Simulation summary

| crystal | space group | case | functional | remark | result | experimental value |
|---|---|---|---|---|---|---|
| monoclinic nickel diphosphide | - | (001) face, slab thickness = 7.3 Å | GGA-PBEsol | - | E_surf 1.78 J m⁻² | - |
| α-cobalt | No. 194 | Au at a substitutional site (AuCo), 1/36 substitution | GGA-PBEsol | - | a-axis lattice constant 2.474 Å; c-axis lattice parameter 3.993 Å; average nearest-neighbor distance at the 12-coordinate dopant site 2.528 Å; volume change per atom 1.958 % | - |
| ordered Mg0.5Zn0.5O | No. 59 | (010) face, slab thickness = 4.2 Å | revPBE+D3(BJ) | - | electron affinity (EA) 2.88 eV | - |
| ordered WGe0.5Si1.5 | No. 38 | (010) face, slab thickness = 6.9 Å | GGA-PBEsol | - | E_surf 2.35 J m⁻² | - |
| rock-salt ZrN | Fm-3m | (110) surface, 4.8 Å film | GGA-PBEsol | - | average nearest-neighbour interatomic distance 2.210 Å; slab thickness between the outermost nuclei 3.083 Å; minimum interatomic distance 2.191 Å | - |
| silver | - | (001) face, slab thickness = 6.2 Å | GGA-PBE | - | vacuum work function 4.33 eV | work function 4.64 eV (fcc, single crystal, (001) face) |
| TiAl2 | No. 141 | - | GGA-PBE | - | atomic volume 15.9 Å^3/atom | TiAl2 (Cmmm): volume 16.09 Å³/atom (diffraction) |
| ordered Hf0.75Zr0.25S0.25Se1.75 | No. 8 | sheet, 2L | HSE06@PBE | - | theoretical band gap 1.23 eV | - |
| silver bifluoride | No. 166 | Pb-on-Ag substitution (PbAg), 1/8 substitution | GGA-PBE | doubtful: it includes the strain energy of another functional's geometry | substitution energy E_sub -1.20 eV | - |
| La5YO9 | No. 8 | neutral Li interstitial (Li_{i}), periodic cell with 30 atoms | vdW-DF-cx | doubtful: the run may have ended in a false, metastable or unconverged electronic or spin state | net spin magnetization integrated over the cell 0.000 μB; maximum local spin moment 0.000 μB | - |
| Co3NiSi8 | Cmmm | Ge substituting for Si (next to 2 Co and 2 Ni), 3.12% Ge | r²SCAN | - | density of electronic states g(E) within roughly 0.4 eV on either side of the Fermi level 0.243 states/eV per atom | - |
| ZrNbBSi | R3m | (11-20) surface, 3.4 Å film | RPBE | doubtful: it includes the strain energy of another functional's geometry | E_surf 1.90 J m⁻² | - |
| 2H-WSSe | P63mc | sheet, 3 layers | r2SCAN+D3(BJ) | - | m_h* (harmonic average over directions) 1.097 mₑ | - |
| Zr3Sn3N8 | R-3m | O substituting for N (next to 3 Sn and 1 Zr), 1 in 16 | GGA-PBE | - | a-axis lattice constant 6.477 Å; c-axis lattice parameter 16.04 Å; average nearest-neighbor distance at the 4-coordinate dopant site 2.258 Å; volume change per atom 0.806 % | - |
| BaSrTiPbO6 | No. 25 | - | GGA-PBE | - | average electronic part of the relative permittivity 5.559; polarization-averaged long-wavelength refractive index 2.358 | - |
| CuPt-ordered InSb0.5As0.5 | - | - | PBE+D3(BJ) | doubtful: it includes the strain energy of another functional's geometry | ΔE_f -0.09 eV/atom | - |
| chalcopyrite silver indium selenide | - | (110) face, slab thickness = 8.8 Å | LAK | - | ionization energy 5.90 eV | - |
| W3Mo2Ru | No. 38 | - | GGA-PBE | doubtful: it includes the strain energy of another functional's geometry | mixing energy relative to WMo and WRu in the Amm2 structure 86.56 meV/atom | - |
| Fe3Al | Fm-3m | In substituting for Al, 1 in 8 | WC | - | net spin magnetization integrated over the cell 46.32 μB; maximum local spin moment 2.364 μB | - |
| Ga3AsP2 | No. 9 | - | GGA-PBE | - | average distance between As and its 4 nearest neighbours 2.472 Å | - |
| MnP-type nickel monosilicide | - | Al-on-Si substitution (AlSi), 1/16 substitution | r²SCAN | - | substitution energy E_sub -0.13 eV | - |
| CsAuSe | No. 63 | - | HSE06@PBE | - | theoretical widest band gap in the vicinity of the Fermi level 2.594 eV; theoretical ε(lowest unoccupied) − ε(highest occupied) 2.594 eV | - |
| SrAgNiAs2 | No. 119 | at a (001) biaxial strain of +2% | r²SCAN | - | density of electronic states g(E) within roughly 0.4 eV on either side of the Fermi level 0.392 states/eV per atom | - |
| strontium iodide | No. 62 | (001) face, slab thickness = 4.3 Å | PBE0@PBE | - | electron affinity (EA) 2.25 eV | - |